First-principles data

Formula; Symmetry; System; Method; Remark; Ionization energy [eV]; expt.
ZrSiC2 (11-20) surface; P3m1; 6.6 Å thick film; PBE0@PBE; -; 4.58; -
alpha-MgCl2; R-3m; sheet, 2 layers; PBE+D3(BJ); -; 8.21; -
CdCl2; P-4m2; 2D form, 1 layer thick; HSE06@PBE; -; 8.96; -
Zn2SrN2 (11-20) surface; P-3m1; 7.1 Å thick film; HSE06@PBE; -; 4.24; -
Li4SrCTe (11-20) surface; R3m; 10.6 Å thick film; GGA-PBE; doubtful: the cells may differ in a second way, such as a distortion that only some of them made, so their differences needn't come from the stated change; 2.65; -
AlSc2N3 (001) surface; I4/mmm; 13.1 Å thick film; GGA-PBE; -; 3.10; -
ordered Sn0.5Ge0.5Se; P2_1/m; 2D form, 1 layer thick; rev-vdW-DF2; -; 4.93; -
Ge2Sb2S5; P-3m1; 2D form, 1 layer thick; HSE06@PBE; -; 5.72; -
ordered Ga0.8Al0.2As (11-20) surface; R3m; 8.1 Å thick film; r²SCAN; -; 5.31; -
SnZnAsSb (11-20) surface; R3m; 10.6 Å thick film; BLYP; -; 4.57; -
ordered Cd0.5Hg0.5S (11-20) surface; P3m1; 4.2 Å thick film; HSE; -; 6.45; -
In3NP2 (11-20) surface; P3m1; 3.9 Å thick film; GGA-PBEsol; -; 5.50; -
TiO2(B); C2/m; (110) surface, 10.7 Å film; GGA-PBEsol; -; 7.34; TiO2 (P42/mnm): ionisation energy = 8.2 eV ((110) face)
MgCd2ZnS4; P3m1; (11-20) surface, 6.0 Å film; GGA-PBEsol; -; 6.09; -
diamond cubic Si (001) surface; -; H-passivated thin film, t = 8.2 Å; WC; -; 5.14; -
CdCl2-type CdBr2; -; 2D form, number of layers: 2; PBE+D3; -; 7.22; -